Simulation summary

Ba1 O6 Pb1 Zr2 [Pmm2] by rSCAN → conduction-band effective mass 0.68 m0
Zr2SiGeO8 [Imm2] by r2SCAN meta-GGA → orientationally averaged effective hole mass (harmonic average) 1.750 m0
Hf1 S8 Ta1 V2 [P2/m] by DFT-LDA → volumetric mass density 5.673 g cm⁻³, average nearest-neighbor distance 2.341 angstrom, unit-cell parameter a 6.043 angstrom, b 3.281 angstrom, unit cell dimension c 10.60 angstrom, β (conventional cell) 90.17 °
Sb2 Se1 Te2, freestanding sheet by HSE06@PBE → calculated bandgap 1.14 eV
As1 Ga3 In1 N3 [Amm2] by r2SCAN meta-GGA → calculated bandgap 0.00 eV
gamma-Ca2SiO4 [Pnma], -2% biaxial strain in the (100) plane by GGA-PBEsol → orientationally averaged effective hole mass (harmonic average) 3.362 m0, strain-induced change in total energy 6.253 meV per atom, average in-plane normal stress (+ tensile, − compressive) -3.492 GPa
Br1 Cu1 Lu1 N1 [P3m1] by GGA-PBEsol → lowest optical-branch frequency at the BZ center (negative for an imaginary mode) -44.32 cm^-1, one-third of the trace of the high-frequency dielectric tensor 7.107
ordered InSe0.75S0.25, freestanding sheet, +4% biaxial strain in its plane by DFT-LDA → orientationally averaged effective hole mass (harmonic average) 2.066 m0
anatase TiO2, -2% biaxial strain in the (100) plane by GFN1-xTB (tight binding) (remark: doubtful) → conduction-band effective mass 1.06 m0; vs experiment: unstrained TiO2 (anatase, I41/amd): electron mass 1 m_e (single crystal)
Mg1 O4 Se1 [Cmcm] by GGA-PBEsol → average volume per atom 12.2 A^3/atom
Ag1 Al1 [C2/m], +1% biaxial strain in the (100) plane, other dimensions held by optB88-vdW → density of electronic states g(E) within roughly 0.2 eV on either side of the Fermi level 0.375 states/eV per atom, average vF 9.639 10⁵ m/s
O3 Sc2 [R3m], +0.5% uniaxial strain along [1-100] by rigid-ion Morse (force field) → average volume per atom 12.7 A^3/atom; vs experiment: unstrained O3 Sc2 (Ia-3): volume 11.92 Å³/atom (diffraction)